{"formula": "IrRhHgGa", "sg": "F-43m, No. 216", "xc": "PET-OMAD-S (machine-learned potential)", "K0 [GPa]": 198}
{"formula": "Hf2TiN2", "sg": "R-3m", "xc": "DFT-LDA", "calculated band-gap energy [eV]": 0.0}
{"formula": "HfZrSnS6", "sg": "R3, No. 146", "xc": "DSH", "calculated minimum direct band gap [eV]": 2.134}
{"formula": "Zn3SeTeS", "sg": "Cc, No. 9", "xc": "r2SCAN meta-GGA", "remark": "doubtful", "hole effective mass (harmonic mean over directions) [m_e]": 0.302}
{"formula": "Au2Al2Se3S", "sg": "Pm, No. 6", "xc": "r²SCAN+rVV10+SOC", "E_f [eV atom⁻¹]": -0.7}
{"formula": "Hf3VAl2C2", "sg": "P3m1, No. 156", "xc": "r2SCAN meta-GGA", "atomic volume [Å³ per atom]": 15}
{"formula": "Ca2NiAuN", "sg": "P4/mmm, No. 123", "xc": "OFR2", "remark": "doubtful: the average over energy may be far from the value at the Fermi level itself, and can even change the other way", "DOS near EF (about ±0.2 eV) [states/eV per atom]": 0.469}
{"formula": "Sr2AuO2Br", "sg": "R-3m, No. 166", "xc": "r2SCAN meta-GGA", "atomic volume [Å³ per atom]": 23}
{"formula": "In2Ga3N5", "sg": "Imm2", "observed": "In2Ga3N5 (alloy, P63mc): band gap = 2.05 eV (film, optical transmission)", "xc": "HSE06 hybrid DFT", "calculated minimum direct band gap [eV]": 1.569}
{"formula": "In4AlN2As3", "sg": "R3m, No. 160", "xc": "HSE06 hybrid DFT", "atomic volume [Å³ per atom]": 22}
{"formula": "Li2PdH6", "sg": "Fm-3m, No. 225", "xc": "r2SCAN meta-GGA", "calculated band-gap energy [eV]": 2.5}
{"formula": "BaMgAu2V2O8", "sg": "P-3, No. 147", "xc": "r2SCAN meta-GGA", "remark": "without LO-TO splitting", "ω_max(Γ) [1/cm]": 884}
{"formula": "Sr2SCl2", "sg": "P-3m1, No. 164", "xc": "PET-OMat-S+D3(BJ) (machine-learned potential)", "K0 [GPa]": 25}
{"formula": "SrRh4P3", "sg": "P4/mmm, No. 123", "xc": "HSE06 hybrid DFT", "remark": "doubtful: it includes the strain energy of another functional's geometry", "E_f [eV atom⁻¹]": -1.1}
{"formula": "cubic Hf3N4", "xc": "r2SCAN meta-GGA", "wavenumber of the lowest-lying optical phonon at the Brillouin zone centre (negative if imaginary) [1/cm]": 93.30, "isotropic average of the lattice thermal conductivity tensor at room temperature [W/(m·K)]": 7.676, "lattice thermal conductivity (κxx + κyy + κzz)/3 at room temperature with one isotope per element [W/(m·K)]": 7.712}
{"formula": "ZrCoCuZn", "sg": "F-43m, No. 216", "xc": "DFT-LDA", "net magnetization [μ_B/atom]": 0.0}